Simulation summary

CAM-B3LYP run on indium(III) fluoride (InF3) (space group R-3c), r2SCAN-optimized structure finished: computed energy gap = 9.60 eV; vs measured: band gap 8.2 eV
B3LYP run on 3C-aluminum nitride finished: computed energy gap = 5.25 eV; vs measured: band gap 5.34 eV (zinc blende, indirect)
G0W0@r2SCAN, plus r2SCAN's shift by spin-orbit coupling run on 1T-germanium diiodide, at the r2SCAN+rVV10 geometry finished: computed energy gap = 2.74 eV; vs measured: band gap 2.59 eV (optical measurement)
rev-vdW-DF2 run on CdYCsSe3 (space group Cmcm) finished: computed energy gap = 2.02 eV; vs measured: optical gap 2.54 eV (for light along the 11.1 Å axis, at an unstated temperature, by optical absorption, on a single crystal)
r2SCANh run on rock-salt BaTe (space group Fm-3m), on the r2SCAN+rVV10 structure finished: computed energy gap = 2.44 eV
G0W0@r2SCAN run on anduoite (ruthenium diarsenide), r2SCAN-optimized structure finished: computed energy gap = 0.85 eV; vs measured: band gap 0.69 eV (powder, temperature-dependent resistivity)
PBE0 run on Tl2TeBr6 (space group P4/mnc) finished: computed energy gap = 3.48 eV; vs measured: optical gap 2.06 eV (optical)
DFT-HSE06 run on Bi4GeTe7 (space group P-3m1), at the r2SCAN+rVV10 geometry finished: computed energy gap = 0.95 eV; vs measured: band gap 0.21 eV (electrical resistivity)